Computed values

Compound, Space group, Case, Method, Remark, Result, experiment
tetragonal Nb6MoRu, I4/mmm, -, OFR2, -, density of states within about 0.4 eV of the Fermi energy 0.735 states/eV per atom, -
Ba2Pt3AuGa4, P-4m2, -, N12, -, density of states within about 0.4 eV of the Fermi energy 0.546 states/eV per atom, -
rhombohedral Pd4In3Al, R3, -, PBEsol, -, density of states within about 0.4 eV of the Fermi energy 0.300 states/eV per atom, -
monoclinic Y6AuSe5, C2/m, "P_Se center (site 3 of 3), 6.67% P doping", LDA, -, density of states within about 0.4 eV of the Fermi energy 0.410 states/eV per atom, -
CuAl2-type diiron boride, -, -, HSE06, -, density of states within about 0.4 eV of the Fermi energy 0.301 states/eV per atom; spin polarisation of the electronic states near the Fermi level -19.04 %; maximum site-projected spin moment 2.817 μB, "ordered moment 1.9 μB (tetragonal CuAl2-type, for Fe)"
monoclinic CuNiO2, C2/m, -, LDA, -, density of states within about 0.4 eV of the Fermi energy 0.590 states/eV per atom; spin polarisation of the electronic states near the Fermi level 48.48 %; maximum site-projected spin moment 0.617 μB, -
monoclinic Hf5Ti3Mo6, Pm, -, r2SCAN+SOC, -, density of states within about 0.4 eV of the Fermi energy 1.197 states/eV per atom, -
cubic CoNiAs, F-43m, "Cu_Co center, 1 out of 8", r2SCAN+rVV10, doubtful, density of states within about 0.4 eV of the Fermi energy 0.548 states/eV per atom; spin polarisation of the electronic states near the Fermi level 26.80 %; net magnetic moment of the simulation cell (spin only) 5.131 μB; maximum site-projected spin moment 1.128 μB, -
monoclinic CdSnAsSb, Cm, -, HSE06, -, density of states within about 0.4 eV of the Fermi energy 0.048 states/eV per atom, -
tetragonal WPt6Ni, P4/mmm, "V_Pt^{0} center (next to 8 Pt and 4 W), 32 atoms per supercell", HSE06, -, density of states within about 0.4 eV of the Fermi energy 0.471 states/eV per atom; spin polarisation of the electronic states near the Fermi level -15.46 %; maximum site-projected spin moment 1.049 μB, -
tetragonal V5RhSi2, P-4m2, "Cu_Rh center, 1 out of 4", HSE06, -, density of states within about 0.4 eV of the Fermi energy 0.505 states/eV per atom, -
cubic CaCu7O12, Im-3, -, r2SCAN+D3(BJ)-ATM, -, density of states within about 0.4 eV of the Fermi energy 0.404 states/eV per atom, -